Q: What does SevenNet-0 (machine-learned potential) give for the Hf-V-Au compound Hf2VAu (space group P4/mmm, no. 123)?
A: The bulk elastic modulus is 144 GPa.

Task: estimate the PET-OMAD-S+D3(BJ) (machine-learned potential) result for SnLi2RbCsSe4 (space group P2, no. 3).
Answer: bulk elastic modulus 21 GPa

Measurements on MgTa2O6 (P42/mnm) find a bulk modulus of 205.8 GPa (powder, high-pressure synchrotron X-ray diffraction).
Q: What does GGA-PBEsol give for magnesium tantalum oxide (MgTa2O6) (space group C2/m, no. 12)?
A: The bulk elastic modulus is 117 GPa.

Task: estimate the GGA-PBEsol result for KHCl2 (space group I4/mcm, no. 140).
Answer: bulk elastic modulus 16 GPa

Task: estimate the GGA-PBEsol result for the Ta-Ir-Pd-Ni compound TaIrPdNi (space group I-4m2, no. 119).
Answer: bulk elastic modulus 274 GPa

Task: estimate the PET-MAD-S 1.6 (machine-learned potential) result for Lu3K3Se4S2 (space group C2/m, no. 12).
Answer: bulk elastic modulus 41 GPa

Q: What does GGA-PBEsol give for the Ta-Mn-Pt compound TaMn4Pt (space group F-43m, no. 216)?
A: The bulk elastic modulus is 291 GPa.

Q: What does PET-MAD-S 1.6 (machine-learned potential) give for the Y-Pd-Al compound Y3PdAl5 (space group P-62m, no. 189)?
A: The bulk elastic modulus is 75 GPa.

Task: estimate the PET-OMAD-S (machine-learned potential) result for Zr3Ta3CN2 (space group P3m1, no. 156).
Answer: bulk elastic modulus 190 GPa

Q: What does GGA-PBEsol give for Sc4CSeS2 (space group P2/m)?
A: The bulk elastic modulus is 112 GPa.

Task: estimate the HSE result for the Sc-Ti-Ru compound ScTiRu (space group P-62m, no. 189).
Answer: bulk elastic modulus 133 GPa

Q: What does MACE-MPA-0 (machine-learned potential) give for the Ta-Cu-Ga compound Ta4CuGa (space group I422, no. 97)?
A: The bulk elastic modulus is 184 GPa.

Q: What does MACE-MPA-0 (machine-learned potential) give for rubidium manganese tin sulfide (Rb2MnSnS4) (space group I-42m, no. 121)?
A: The bulk elastic modulus is 23 GPa.

Q: What does PET-OMat-S (machine-learned potential) give for the Ni-Pd-Ag compound NiPd5Ag2 (space group P2/m, no. 10)?
A: The bulk elastic modulus is 144 GPa.

Task: estimate the MACE-MPA-0 (machine-learned potential) result for CaRuPtSi2 (space group I-4m2).
Answer: bulk elastic modulus 123 GPa

Task: estimate the HSE03 result for CaPdGa2Pb (space group I4mm).
Answer: bulk elastic modulus 60 GPa